First-principles data

AM05 gives Ta3Nb3C4 (Amm2) a ΔEf of -0.24 eV/atom.
BEEF-vdW gives FeMn3B4 (Pm) a ΔEf of -0.48 eV/atom.
PBEsol+D3(BJ) gives ZnMg2PbSe4 (Pm) (remark: doubtful: it includes the strain energy of another functional's geometry) a ΔEf of -0.72 eV/atom.
RPA@r2SCAN gives NiRu3Mo2 (P-6m2) (remark: doubtful: it includes the strain energy of another functional's geometry) a ΔEf of 0.13 eV/atom.
DFT (LDA) predicts that half-Heusler TiNiSn (F-43m) has a ΔEf of -0.64 eV/atom.
DFT (r2SCAN) predicts that Rh4YLa3 (Cm) has a ΔEf of -0.78 eV/atom.
DFT-PBEsol gives Al6N2PAs3 (P3m1) a ΔEf of -0.45 eV/atom.
RPA@r2SCAN predicts that Heusler InNi2Mg (Fm-3m) has a ΔEf of -0.21 eV/atom.
DFT-PBEsol gives ZrSc2Zn2 (I4/mmm) a ΔEf of -0.17 eV/atom.
r2SCAN+D3(BJ) gives Fr2Cs2CuBr3 (Cmmm) a ΔEf of -1.43 eV/atom.
hybrid DFT (HSE06) gives PbNb2 (I4/mmm) a ΔEf of 0.04 eV/atom.
DFT (LDA) gives ScTaO4 (I-4m2) a ΔEf of -3.56 eV/atom.
DFT (r2SCAN) predicts that Ti2N (P-3m1) (remark: doubtful) has a ΔEf of -1.44 eV/atom. In experiments on Ti2N (P42/mnm), the formation enthalpy is -397.4 kJ/mol, or -1.373 eV/atom (handbook value quoted as experimental).
DFT (r2SCAN) predicts that Zn2Si (Fm-3m) has a ΔEf of 0.11 eV/atom.
DFT (LDA) gives MoSi5C6 (P3m1) a ΔEf of -0.08 eV/atom.
DFT (LDA) predicts that YLiSTe (R-3m) has a ΔEf of -1.64 eV/atom.
DFT-PBEsol predicts that Pd6ZrHf2Mg3 (Immm) has a ΔEf of -0.70 eV/atom.
rVV10 gives PbCu2Cl6 (R3) a ΔEf of -0.80 eV/atom.
r2SCAN+rVV10 predicts that Pb2GeSSe5 (P3m1) has a ΔEf of -0.10 eV/atom.
r2SCAN+D3(BJ)+SOC gives ZnLiY4 (P4/mmm) a ΔEf of -0.08 eV/atom.
hybrid DFT (HSE06) predicts that Ga2InCd3Sb3S3 (Cm) has a ΔEf of -0.47 eV/atom.
PET-OMAD-S (machine-learned potential) gives ordered Zr0.5Ti0.5GeSi (C2) a ΔEf of -0.58 eV/atom.
DFT-PBEsol predicts that CaSn3Se4 (Pm-3m) has a ΔEf of -0.83 eV/atom.
hybrid DFT (HSE06) predicts that Au2Cu2Sn (I4mm) has a ΔEf of -0.03 eV/atom.
rSCAN gives In4NP2As (Pmm2) (remark: doubtful: it includes the strain energy of another functional's geometry) a ΔEf of -0.22 eV/atom.
DFT-PBEsol predicts that ordered Sc0.5In0.5N (P4mm) has a ΔEf of -0.90 eV/atom.
DFT-PBEsol gives Be2Ge2PBi3 (C2) a ΔEf of 0.16 eV/atom.
PET-OMat-S (machine-learned potential) gives AlY2C (R-3m) a ΔEf of -0.30 eV/atom.
DFT (r2SCAN) predicts that TaLi2NaO4 (C2/m) has a ΔEf of -2.55 eV/atom.
vdW-DF2 gives NbLuS4 (P2/c) (remark: doubtful: it includes the strain energy of another functional's geometry) a ΔEf of -1.47 eV/atom.
optB86b-vdW predicts that RuScMg (P-62m) has a ΔEf of -0.22 eV/atom.
DFT (r2SCAN) predicts that InZn3Ba (I4mm) has a ΔEf of -0.27 eV/atom.